First-principles data

CdGeO3 ilmenite [R-3] by AFQMC on cohesion (with the RPA's size correction) => atomisation energy per atom calculated with AFQMC 4.35 eV atom⁻¹, proportion of the cohesion energy arising from correlation effects 46 %
Nd3Fe4O12 [Pm] by r2SCAN+U => ρ_calc 6.31 g/cm³, energy relative to competing phases 84 meV atom⁻¹, density of states at the Fermi level 0.07 per eV per atom
BBaF3O [#9] by r2SCAN => net magnetization 0.00 μB per atom
β-lead fluoride by PBE => net magnetization 0.00 μB per atom
Sn2P2Se6 [C2/m] by optB86b-vdW => computed smallest valence-to-conduction band separation at the same k-point 0.24 eV [expt.: Sn2P2Se6 (Pc): band gap 2.0 eV (77 K)]
As2Fe2Rb [#139] by PBEsol => average volume per atom 19.7 Å³/atom
Sr2Eu2P2O [I4/mmm] by r2SCAN+rVV10 => average volume per atom 25.0 Å³/atom
BrCl2Ni [#10] by r2SCAN+rVV10 (remark: the magnetic order is undecided) => net magnetization 0.50 μB per atom
CaMn4O8 [#2] by r2SCAN+U+rVV10 => heat of formation -2.15 eV atom⁻¹
LiOsIF5 [P4/n] by r2SCAN => heat of formation -2.01 eV atom⁻¹
CsFeMgSe3 [#63] by HSE06 => computed band gap Eg 2.31 eV
SrTaF7 [Cmcm] by r2SCAN => heat of formation -3.77 eV atom⁻¹